GGA-PBEsol run on Ga5Al2N7 (Imm2), Imm2 order with 29% unlike pairs finished: calculated band gap = 2.14 eV
GLLB-SC run on triclinic InBrI2 (#2), external pressure of 4 GPa finished: calculated smallest direct gap = 1.855 eV
HSE06@PBE run on orthorhombic Ba2BiTaO6 (#25), -1% axial strain in the [010] direction finished: calculated smallest direct gap = 3.363 eV; vs experiment: Ba2BiTaO6 (R-3): band gap = 3.2 eV (film, 40 nm, optical absorption)
PET-OMAD-S+D3(BJ) (machine-learned potential) run on monoclinic CdZn3S3Se (#8) finished: formation energy = -0.73 eV/atom
MS-PBEl run on tetragonal Cu4Al (#87) finished: formation energy = -0.19 eV/atom
rVV10 run on monoclinic C5H11NO5 (#9), external pressure of 2 GPa finished: volume = 7.6 Å³/atom; vs experiment: C5H11NO5 (Cc) at ambient pressure: volume = 8.36 Å³/atom (122 K, diffraction)
r²SCAN run on orthorhombic InAl4P2As3 (#44) finished: hole mass (harmonic mean over directions) = 0.387 m_e
TASK run on tetragonal Bi4Ti3O12 (#139), external pressure of 7.5 GPa finished: median energy of the optical transitions = 7.143 eV
GGA-PBEsol run on rhombohedral Rh3Al3Si (#166) finished: bulk modulus = 184 GPa
PBEsol+DMFT run on orthorhombic La3FeO6 (#36) finished: largest lasting moment of a d shell in the paramagnet = 4.646 μB, largest instantaneous moment of a d shell = 4.680 μB
LDA run on orthorhombic LiC2N3 (#63) finished: calculated smallest direct gap = 3.616 eV
r²SCAN run on monoclinic Mg2CrTaN4 (#10), +1.5% axial strain in the [100] direction finished: largest spin moment on one atom = 2.743 μB, energy relative to the unstrained cell = 2.844 meV/atom, uniaxial stress, positive in tension = 6.261 GPa
SevenNet-l3i5 (machine-learned potential) run on tetragonal ordered Mg3Ga0.5Al0.5 (#123) (remark: without LO-TO splitting) finished: highest zone-center phonon frequency = 222 cm-1
WC run on tetragonal ZrNbSi2P2 (#99) finished: volume = 15.8 Å³/atom
r²SCAN run on trigonal Sc3As2Te (#164) finished: density = 5.144 g/cm³, mean distance to the nearest neighbour = 2.749 Å, lattice constant a = 3.957 Å, lattice constant c = 9.815 Å, mean distance from the Te site to its 6 nearest neighbours = 2.998 Å
GGA-PBEsol run on auricupride (Cu3Au) finished: formation energy = -0.04 eV/atom; vs experiment: formation enthalpy = -26.8 kJ/mol (L12)